Relaxed structures from a DFT study of interstitial Au in HfZrO4 (Cmmm)

They can include metastable forms and reference structures, such as a clean host or a free molecule. Learned potentials proposed many of the starting structures, and made any amorphous part.

A periodic cell (AuHf12O48Zr12, charge -4, net moment 3 μB), relaxed in DD-RSH-CAM with forces of up to 0.16 eV/Å left:
73
Lattice="6.855 -6.8707 0 -6.855 -6.8707 0 0 0 -9.7154" pbc="T T T"
Hf -3.356 -10.276 -9.714
O -1.295 -10.249 -9.642
O 4.743 -6.936 -9.641
O -2.15 -6.837 -9.649
O -1.259 -3.477 -9.649
O 0.065 -12.427 -8.097
Zr 0.065 -10.31 -8.097
O 3.422 -8.999 -8.097
O -3.444 -8.949 -8.097
O 0.025 -8.188 -8.097
Zr 3.383 -6.877 -8.097
Zr -3.521 -6.837 -8.097
O 0.028 -5.535 -8.097
O -3.437 -4.781 -8.097
O 3.382 -4.761 -8.097
Zr 0.115 -3.479 -8.097
O 0.036 -1.367 -8.097
O -1.295 -10.25 -6.552
O 4.743 -6.938 -6.552
Hf -3.356 -10.276 -6.48
O 1.381 -10.251 -6.455
Hf -0.025 -6.882 -6.469
O 2.066 -6.934 -6.455
Hf 6.802 -6.911 -6.48
O -2.15 -6.84 -6.545
O -1.259 -3.478 -6.545
Hf -3.382 -3.435 -6.469
O -4.776 -6.919 -6.432
O 1.367 -3.397 -6.432
O 3.598 -4.806 -5.052
O -0.147 -12.381 -5.05
O 3.835 -9.07 -4.957
O -0.392 -8.119 -4.959
Zr -3.373 -7.015 -4.867
O 0.007 -5.473 -4.918
O -3.417 -4.844 -4.919
Zr -0.039 -3.301 -4.865
Zr 0.015 -10.247 -4.804
O -3.431 -9.061 -4.815
Zr 3.434 -6.936 -4.804
O 0.023 -1.256 -4.816
Hf 0.116 -13.316 -3.24
O 1.109 -11.29 -3.239
O -1.397 -10.416 -3.24
Au 1.72 -8.588 -3.238
O -4.715 -6.924 -3.239
O -2.104 -6.761 -3.24
O 4.847 -6.774 -3.239
Hf -0.016 -6.63 -3.24
O 2.349 -5.89 -3.24
Hf 3.331 -3.871 -3.239
Hf -3.405 -3.685 -3.24
O -1.307 -3.558 -3.24
O 1.306 -3.393 -3.239
Zr 0.014 -10.249 -1.674
O -3.431 -9.06 -1.662
Zr 3.434 -6.937 -1.675
O 0.022 -1.256 -1.663
Zr -3.372 -7.015 -1.612
O 0.008 -5.474 -1.561
O -3.416 -4.843 -1.56
Zr -0.04 -3.301 -1.614
O 3.836 -9.07 -1.522
O -0.395 -8.118 -1.519
O -0.147 -12.381 -1.429
O 3.598 -4.805 -1.427
O 1.381 -10.253 -0.023
O -4.776 -6.92 -0.046
Hf -0.025 -6.881 -0.01
O 2.066 -6.935 -0.022
Hf 6.802 -6.911 0.001
Hf -3.383 -3.435 -0.01
O 1.367 -3.399 -0.047

A periodic cell (AuHf12O48Zr12, charge +4, atomic moments summing to 0.9 μB), relaxed in r2SCAN with forces of up to 0.15 eV/Å left:
73
Lattice="6.855 -6.8707 0 -6.855 -6.8707 0 0 0 -9.7154" pbc="T T T"
O -2.103 -6.833 -9.693
Hf -3.331 -3.605 -9.659
O -1.344 -3.508 -9.691
Hf 3.345 -3.4 -9.666
Hf 0.058 -0.079 -9.668
O -1.413 -10.337 -9.625
O 4.82 -6.894 -9.589
Hf -0.095 -6.725 -9.649
O 3.374 -9.038 -8.155
O 0.025 -8.174 -8.152
O 0.076 -12.388 -8.146
Zr -0.019 -10.272 -8.078
O -3.458 -9.028 -8.054
Zr -3.451 -6.938 -8.065
Zr 3.375 -6.934 -8.071
O 0.017 -5.538 -8.052
O -3.495 -4.802 -8.071
O 3.343 -4.817 -8.127
Zr 0.012 -3.406 -8.062
O 0 -1.319 -8.054
Hf -0.01 -13.669 -6.485
O -1.335 -10.329 -6.499
O 1.328 -10.266 -6.494
Hf 3.408 -10.298 -6.486
O 2.063 -6.953 -6.464
O -4.8 -6.886 -6.484
O -2.091 -6.916 -6.474
Hf -0.017 -6.92 -6.472
O 4.728 -6.889 -6.459
O 1.338 -3.461 -6.473
Hf 3.402 -3.549 -6.473
O -1.373 -3.43 -6.484
Zr 0.016 -10.284 -4.886
O -3.462 -9.028 -4.903
Zr -3.475 -6.941 -4.895
Zr 3.411 -6.946 -4.88
O 0.033 -5.545 -4.886
O -3.478 -4.809 -4.906
Zr -0.011 -3.409 -4.892
O -0.004 -1.319 -4.903
O 0.049 -12.401 -4.831
O 3.369 -9.044 -4.805
O 0.019 -8.18 -4.803
O 3.316 -4.831 -4.811
O -1.428 -10.324 -3.368
O 4.805 -6.882 -3.333
O -2.119 -6.841 -3.267
Hf -0.131 -6.742 -3.299
Hf -3.366 -3.623 -3.308
O -1.359 -3.515 -3.264
Hf 3.334 -3.398 -3.29
Hf 0.048 -0.077 -3.292
O -4.774 -6.909 -3.223
O 1.302 -3.428 -3.228
O 1.288 -10.319 -3.101
O 2.067 -7.079 -2.967
Zr -0.444 -10.549 -1.652
O -0.203 -12.516 -1.616
O -3.401 -9.002 -1.619
O 3.637 -8.995 -1.623
Au 1.696 -8.609 -1.622
O -0.245 -8.224 -1.62
Zr -3.437 -6.918 -1.616
Zr 3.837 -6.67 -1.591
O -0.017 -5.554 -1.625
O -3.444 -4.795 -1.617
O 3.593 -4.702 -1.627
Zr -0.026 -3.431 -1.626
O -0.062 -1.346 -1.622
O 1.326 -10.139 -0.276
O 2.106 -6.901 -0.141
O -4.765 -6.92 -0.014
O 1.312 -3.438 -0.018

A periodic cell (AuHf12O48Zr12, charge +2, atomic moments summing to 0.9 μB), relaxed in r2SCAN with forces of up to 0.15 eV/Å left:
73
Lattice="6.855 -6.8707 0 -6.855 -6.8707 0 0 0 -9.7154" pbc="T T T"
O -1.37 -10.302 -9.651
Hf -3.463 -10.23 -9.671
Hf -6.778 -6.916 -9.677
O -2.06 -6.782 -9.682
Hf -0.003 -6.726 -9.66
Hf -3.352 -3.521 -9.662
O -1.319 -3.472 -9.681
O 4.84 -6.848 -9.625
O 0.074 -8.165 -8.151
O 0.061 -12.4 -8.112
Zr 0.035 -10.286 -8.096
O -3.43 -8.95 -8.077
O 3.399 -8.962 -8.149
Zr -3.414 -6.854 -8.071
Zr 3.406 -6.837 -8.085
O -3.417 -4.734 -8.053
O 3.43 -4.722 -8.089
Zr 0.045 -3.409 -8.069
O 0.037 -1.315 -8.077
O 0.007 -5.524 -8.039
Hf -0.002 -13.692 -6.481
Hf -3.389 -10.313 -6.469
O -1.308 -10.279 -6.492
O 1.371 -10.257 -6.487
Hf 3.451 -10.218 -6.479
O -2.059 -6.896 -6.472
Hf 0.013 -6.918 -6.472
O 2.092 -6.88 -6.464
O 4.77 -6.856 -6.46
O -4.767 -6.841 -6.479
O -1.332 -3.369 -6.479
O 1.375 -3.424 -6.471
O 0.032 -12.413 -4.861
Zr 0.056 -10.298 -4.866
O -3.429 -8.949 -4.872
Zr -3.436 -6.855 -4.881
Zr 3.428 -6.849 -4.854
O 0.024 -5.531 -4.898
O -3.399 -4.74 -4.912
Zr 0.022 -3.409 -4.879
O 0.038 -1.314 -4.873
O 3.39 -8.97 -4.8
O 0.063 -8.172 -4.802
O 3.401 -4.736 -4.838
O -1.378 -10.288 -3.326
Hf -3.47 -10.22 -3.273
Hf -6.786 -6.905 -3.278
O -2.074 -6.792 -3.269
O 4.831 -6.833 -3.299
Hf -0.041 -6.743 -3.288
Hf -3.389 -3.539 -3.291
O -1.331 -3.482 -3.268
O 1.319 -10.473 -3.208
O -4.741 -6.839 -3.219
O 1.341 -3.419 -3.221
O 2.124 -6.79 -3.132
O -0.144 -12.49 -1.611
Zr -0.29 -10.503 -1.643
O 3.714 -8.956 -1.624
O -3.4 -8.94 -1.613
Au 1.731 -8.568 -1.619
O -0.252 -8.18 -1.612
Zr -3.367 -6.855 -1.611
Zr 3.751 -6.633 -1.591
O 0.003 -5.523 -1.623
O -3.396 -4.741 -1.612
O 3.608 -4.646 -1.624
Zr -0.027 -3.408 -1.623
O 0.006 -1.325 -1.622
O 1.338 -10.345 -0.104
O -4.734 -6.846 -0.013
O 2.143 -6.663 -0.028
O 1.348 -3.426 -0.016

A periodic cell (AuHf12O48Zr12, charge -2, atomic moments summing to 0.8 μB), relaxed in r2SCAN:
73
Lattice="6.855 -6.8707 0 -6.855 -6.8707 0 0 0 -9.7154" pbc="T T T"
O 1.371 -10.52 -9.702
O -1.368 -10.277 -9.652
O 4.853 -6.837 -9.705
O -1.316 -3.479 -9.673
O 2.139 -6.517 -9.622
O -2.055 -6.543 -9.523
O -3.42 -8.926 -8.153
O 3.414 -8.941 -8.202
O 0.063 -8.179 -8.174
O 0.034 -12.422 -8.104
Zr 0.078 -10.291 -8.125
Zr -3.465 -6.807 -8.111
Zr 3.447 -6.812 -8.137
O 0.042 -5.527 -8.064
O 3.49 -4.679 -8.067
Zr 0.055 -3.456 -8.107
O 0.066 -1.323 -8.131
O -3.432 -4.689 -8.02
O -1.288 -10.253 -6.503
Hf -3.347 -10.216 -6.502
O 1.385 -10.22 -6.499
Hf 3.468 -10.161 -6.5
O -2.066 -6.917 -6.502
Hf 0.013 -6.887 -6.504
O 2.111 -6.894 -6.5
O 4.809 -6.862 -6.505
Hf 6.844 -6.875 -6.501
O -4.793 -6.822 -6.498
O 1.404 -3.393 -6.5
O -1.312 -3.335 -6.503
O -3.422 -4.691 -4.983
O 0.025 -12.421 -4.902
Zr 0.076 -10.288 -4.875
Zr -3.464 -6.812 -4.891
Zr 3.45 -6.812 -4.865
O 0.038 -5.525 -4.944
O 3.5 -4.68 -4.938
Zr 0.054 -3.453 -4.895
O 0.065 -1.322 -4.871
O -3.418 -8.929 -4.848
O 3.413 -8.943 -4.797
O 0.059 -8.177 -4.834
O -2.058 -6.544 -3.472
O 2.14 -6.505 -3.386
O 1.375 -10.543 -3.31
O -1.367 -10.278 -3.344
Hf -6.747 -6.871 -3.274
O 4.851 -6.843 -3.293
Hf -3.404 -3.533 -3.274
O -1.316 -3.482 -3.327
Hf 3.381 -3.426 -3.283
O -4.69 -6.87 -3.218
Hf -0.007 -6.827 -3.229
O 1.341 -3.42 -3.246
Au 1.447 -8.472 -1.672
O 0.007 -12.451 -1.643
Zr -0.277 -10.434 -1.641
O 3.752 -9.052 -1.64
O -3.487 -8.993 -1.645
O -1.121 -7.809 -1.638
Zr -3.054 -6.937 -1.64
Zr 3.548 -6.789 -1.642
O 0.051 -5.455 -1.644
O -3.33 -4.793 -1.641
O 3.575 -4.692 -1.641
Zr -0.085 -3.398 -1.643
O 0.02 -1.314 -1.645
O -4.688 -6.873 -0.071
Hf 0 -6.833 -0.064
Hf -6.748 -6.876 -0.013
Hf -3.405 -3.524 -0.014
O 1.342 -3.419 -0.042
Hf 3.382 -3.421 -0.004

A periodic cell (AuHf12O48Zr12, charge -2, atomic moments summing to 0.8 μB), relaxed in r2SCAN:
73
Lattice="6.855 -6.8707 0 -6.855 -6.8707 0 0 0 -9.7154" pbc="T T T"
O -1.288 -10.253 -9.688
Hf -3.347 -10.216 -9.691
O 1.385 -10.219 -9.695
Hf 3.468 -10.16 -9.692
O -2.066 -6.917 -9.691
Hf 0.013 -6.886 -9.689
O 2.111 -6.894 -9.691
O 4.81 -6.861 -9.69
Hf 6.844 -6.875 -9.691
O -4.793 -6.822 -9.693
O 1.404 -3.394 -9.693
O -1.313 -3.335 -9.69
O -3.432 -4.689 -8.173
O 0.036 -12.422 -8.088
Zr 0.081 -10.291 -8.067
Zr -3.465 -6.807 -8.082
Zr 3.45 -6.812 -8.056
O 0.042 -5.527 -8.128
O 3.491 -4.681 -8.126
Zr 0.055 -3.456 -8.086
O 0.067 -1.323 -8.061
O -3.419 -8.927 -8.04
O 3.414 -8.942 -7.99
O 0.064 -8.179 -8.02
O -2.056 -6.543 -6.67
O 2.138 -6.525 -6.57
O 1.371 -10.523 -6.489
O -1.368 -10.279 -6.541
Hf -6.749 -6.877 -6.464
O 4.852 -6.842 -6.485
Hf -3.405 -3.526 -6.463
O -1.316 -3.481 -6.52
Hf 3.381 -3.421 -6.474
O -4.688 -6.872 -6.407
Hf 0 -6.836 -6.413
O 1.341 -3.419 -6.435
O 0.007 -12.451 -4.834
Zr -0.276 -10.433 -4.838
O 3.753 -9.052 -4.84
O -3.488 -8.993 -4.833
Au 1.447 -8.472 -4.793
O -1.121 -7.809 -4.84
Zr -3.054 -6.937 -4.837
Zr 3.548 -6.789 -4.834
O 0.051 -5.455 -4.835
O -3.33 -4.793 -4.835
O 3.575 -4.692 -4.837
Zr -0.085 -3.399 -4.835
O 0.02 -1.315 -4.832
O -4.689 -6.87 -3.259
O 1.375 -10.54 -3.166
Hf -6.747 -6.871 -3.203
Hf -0.007 -6.825 -3.248
O 4.851 -6.839 -3.183
Hf -3.404 -3.531 -3.203
O -1.316 -3.48 -3.15
O 1.341 -3.421 -3.231
Hf 3.381 -3.425 -3.195
O -1.367 -10.275 -3.135
O 2.141 -6.498 -3.09
O -2.058 -6.545 -3.004
O 3.413 -8.942 -1.679
O 0.024 -12.421 -1.576
Zr 0.074 -10.288 -1.603
O -3.418 -8.928 -1.629
O 0.057 -8.177 -1.643
Zr -3.465 -6.811 -1.586
Zr 3.448 -6.811 -1.612
Zr 0.053 -3.453 -1.582
O 0.065 -1.322 -1.605
O 0.037 -5.525 -1.532
O -3.423 -4.691 -1.494
O 3.5 -4.679 -1.54

A periodic cell (AuHf12O48Zr12, charge -4, atomic moments summing to 0.7 μB), relaxed in r2SCAN:
73
Lattice="6.855 -6.8707 0 -6.855 -6.8707 0 0 0 -9.7154" pbc="T T T"
Hf -3.37 -10.281 -9.708
O -1.325 -3.497 -9.656
O -1.259 -10.218 -9.624
O -2.172 -6.935 -9.646
O 4.713 -6.84 -9.628
O 0.007 -12.401 -8.095
Zr 0.126 -10.299 -8.096
O -3.443 -8.952 -8.098
O 3.357 -8.974 -8.096
O 0.063 -8.222 -8.095
Zr -3.56 -6.869 -8.095
Zr 3.319 -6.842 -8.093
O -0.023 -5.588 -8.096
O -3.467 -4.764 -8.096
O 3.429 -4.733 -8.094
Zr 0.051 -3.466 -8.096
O 0.035 -1.343 -8.096
O -1.258 -10.215 -6.563
O 4.712 -6.842 -6.561
Hf -3.368 -10.277 -6.479
O -2.173 -6.935 -6.546
Hf -0.068 -6.916 -6.469
Hf 6.755 -6.861 -6.476
O -1.325 -3.495 -6.536
O 1.405 -3.518 -6.454
Hf -3.353 -3.424 -6.466
O 1.395 -10.356 -6.42
O -4.834 -6.861 -6.43
O 2.011 -6.792 -6.419
O -0.205 -1.39 -5.061
O -0.404 -5.657 -4.96
O 3.94 -4.677 -5.029
Zr -0.009 -10.439 -4.873
O 3.484 -8.955 -4.941
O -3.436 -8.937 -4.879
O -0.067 -8.274 -4.888
Zr -3.431 -6.79 -4.869
O -0.004 -12.511 -4.819
Zr 3.411 -6.743 -4.792
O -3.423 -4.717 -4.83
Zr 0.057 -3.531 -4.785
O 1.334 -10.346 -3.236
Hf -3.297 -10.167 -3.235
O -1.296 -10.239 -3.24
Hf 3.408 -10.1 -3.238
O 2.029 -7.458 -3.233
O -2.148 -6.993 -3.238
Hf -0.084 -6.996 -3.24
O 4.821 -7.038 -3.236
O -4.777 -6.809 -3.238
Au 1.78 -5.093 -3.238
O -1.42 -3.416 -3.238
O 1.054 -2.415 -3.238
Hf 0.068 -0.459 -3.238
O -0.003 -12.512 -1.659
Zr 3.418 -6.744 -1.679
Zr 0.06 -3.529 -1.692
Zr -0.017 -10.441 -1.601
O -3.432 -8.937 -1.594
O -0.069 -8.275 -1.588
Zr -3.431 -6.79 -1.607
O -3.42 -4.717 -1.646
O 3.485 -8.956 -1.535
O -0.399 -5.656 -1.515
O 3.946 -4.674 -1.451
O -0.203 -1.389 -1.414
O 1.394 -10.356 -0.057
O 2.014 -6.793 -0.056
O -4.833 -6.858 -0.047
Hf -0.067 -6.918 -0.011
Hf 6.757 -6.86 0
O 1.406 -3.518 -0.021
Hf -3.353 -3.426 -0.009
